- TiGe2O6 in C222, on the lattice of TiSi2O6: PBE (remark: doubtful; without LO-TO splitting) highest zone-center phonon frequency 1069 cm⁻¹
- ZnSnO3 in R32: SevenNet-0 (machine-learned potential) (remark: without LO-TO splitting) highest zone-center phonon frequency 617 cm⁻¹
- K2BrI in P4/mmm: PBE (remark: without LO-TO splitting) highest zone-center phonon frequency 132 cm⁻¹
- CuPt-ordered Ga0.5Al0.5As in R3m, -2.25% uniaxial deformation along [0001]: SevenNet-l3i5 (machine-learned potential) (remark: without LO-TO splitting) highest zone-center phonon frequency 340 cm⁻¹
- W2MoGe2Si4 in Cm: PET-OMAD-S (machine-learned potential) (remark: without LO-TO splitting) highest zone-center phonon frequency 414 cm⁻¹
- ordered Sc0.6In0.4N in I4/mmm, (001) in-plane biaxial strain of +1.5%: PET-MAD-S 1.6 (machine-learned potential) (remark: without LO-TO splitting) highest zone-center phonon frequency 637 cm⁻¹
- Ti4AlSi3 in I4/mmm: PET-MAD-S 1.6 (machine-learned potential) (remark: without LO-TO splitting) highest zone-center phonon frequency 403 cm⁻¹
- Sr2N in R-3m, +2.4% uniaxial deformation along [0001]: WC (remark: without LO-TO splitting) highest zone-center phonon frequency 372 cm⁻¹
- In2GaSb3 in Imm2: PBEsol (remark: without LO-TO splitting) highest zone-center phonon frequency 204 cm⁻¹
- YLuH6O6 in P-6: MACE-MPA-0 (machine-learned potential) (remark: without LO-TO splitting) highest zone-center phonon frequency 3684 cm⁻¹
- wurtzite InP, +1.6% uniaxial deformation along [1-100]: GFN1-xTB (tight binding) (remark: without LO-TO splitting) highest zone-center phonon frequency 334 cm⁻¹ [lab value: InP (F-43m): highest zone-centre phonon = 304 cm⁻¹ (at room temperature, by Raman scattering, on a single crystal)]
- ordered In0.5Ga0.5Se0.5Te0.5 in P-3m1, under biaxial strain of +2% in the (0001) plane, other dimensions fixed: MACE-MPA-0+D3(BJ) (machine-learned potential) (remark: without LO-TO splitting) highest zone-center phonon frequency 241 cm⁻¹
- ordered Sn0.25Ge0.75 in P63mc, under biaxial strain of +1% in the (0001) plane, other dimensions fixed: r2SCAN (remark: without LO-TO splitting) highest zone-center phonon frequency 257 cm⁻¹
- CuAu-I ordered In0.5Ga0.5As, (001) in-plane biaxial strain of +1.6%: CHGNet 0.3.0 (machine-learned potential) (remark: without LO-TO splitting) highest zone-center phonon frequency 161 cm⁻¹
- ZnAl2S4, freestanding sheet: MACE-MPA-0 (machine-learned potential) (remark: without LO-TO splitting) highest zone-center phonon frequency 535 cm⁻¹
- Sn3S5Se in P3m1: PET-OMat-S+D3(BJ) (machine-learned potential) (remark: without LO-TO splitting) highest zone-center phonon frequency 350 cm⁻¹